## Mo2TcC3 (P-62m, #189)
r2SCAN results
formation energy: -0.11 eV/atom

## NdRhSb (Pnma, #62)
r2SCAN results
remark: 4f moments left out
net magnetic moment: 0.00 μB/atom

## Cu/Ni/Cu(111) at −1% strain, 150 °C, 10000 Pa
Our DFT code (PBE) results
remark: counted from water less hydrogen
energy of adsorbed O: 0.94 eV

## YScCu2(111) surface (Fm-3m, #225)
PBE results
surface energy: 1.26 J/m2

## YIr (Cmcm), (110) surface
r2SCAN+rVV10 results
surface energy: 1.70 J/m2

## PtB (P63/mmc, #194)
PBE results
volume: 11.2 Å³/atom
experimental value: volume = 9.91 Å³/atom (diffraction)

## sodium-doped SnS with a dopant concentration of 10^19.7 cm⁻³, grown at 300 °C and anion share 1
VASP (PBEsol with hybrid band edges) results
log10 of the holes per cm³: 19.70
acceptor level: 0.00140 eV
log10 of the compensating charge per cm³: 13.05
supersaturation: -0.00125 eV

## silicon (111) surface strained by −0.8% with arsenic, hydrogen and phosphorus each occupying a third of the sites
VASP (PBE) results
grafting energy: -0.233 eV per site
ionisation potential: 4.97 eV
electron affinity: 4.47 eV

## SbOCl(001) surface (P4/nmm, #129)
HSE06, with the vacuum from r2SCAN+rVV10 results
ionisation energy by HSE06 at the most stable face: 7.56 eV
electron affinity by HSE06: 4.86 eV

## Sc5CO4 (I4/m, #87)
r2SCAN results
density: 4.41 g/cm³
energy above competing phases: -24 meV/atom
cohesive energy: 6.72 eV/atom
states at Fermi level: 0.32 per eV per atom

## Cu2Ga (I4/mmm, #139)
r2SCAN results
net magnetic moment: 0.00 μB/atom

## BaIr4B4(110) surface (P42/n, #86)
PBE results
surface energy: 1.32 J/m2